With r2SCAN+D4, we obtain for an ultrathin sheet of Sb₂Te₃ a conduction-band effective mass of 0.11 mₑ.

With DFT-r2SCAN, we obtain for VLaO₂S in P4/mmm, no. 123 a calculated Eg of 0.00 eV.

With DFT-PBEsol, we obtain for L10 NiCo a ρ_calc of 9.411 g/cm³, an average distance from each atom to its closest neighbor of 2.425 Å, a lattice parameter a of 2.425 Å, a c lattice constant of 3.530 Å and a d_min(Ni–any atom) of 2.425 Å.

With PBE+U, we obtain for calcium scandium manganese oxide (Ca₂ScMnO₅) in Ima2, no. 46 a cell volume per atom of 13.7 A^3/atom.

With PET-OMAD-S (machine-learned potential), we obtain for cubic perovskite PbMoO3 in Pm-3m (at 4 GPa) a cell volume per atom of 12.3 A^3/atom.

Calculations on WReS2Se2 in P-6m2 with DFT (LDA) yield a DOS within ~0.2 eV of EF of 0.508 states/eV per atom and a largest atomic spin magnetic moment of 0.000 μB.

With WC, we obtain for orthorhombic InS (at 1 GPa) a calculated Eg of 0.59 eV. In experiments on InS (orthorhombic, Pnnm) at ambient pressure, the band gap is 2.11 eV (single crystal, 10 K, optical absorption).

With DFT-PBEsol, we obtain for tin magnesium hafnium oxide (SnMg₃Hf₄O₁₂) in Im3̄, no. 204 a ΔHf of -3.08 eV atom⁻¹.